LaCoP (#109), +1.6% biaxial (001) strain at constant perpendicular cell length by PBEsol+DMFT -> largest lasting moment of a d shell in the paramagnet 0.388 μB, largest instantaneous moment of a d shell 1.469 μB, mass enhancement of the quasiparticles 1.503
stannite Cu2HgGeS4 (I-42m), -2.25% uniaxial strain along [110] by PBE0 -> volume 20.0 Å³ per atom [measured: unstrained Cu2HgGeS4 (I-42m): volume = 19.84 Å³/atom (diffraction)]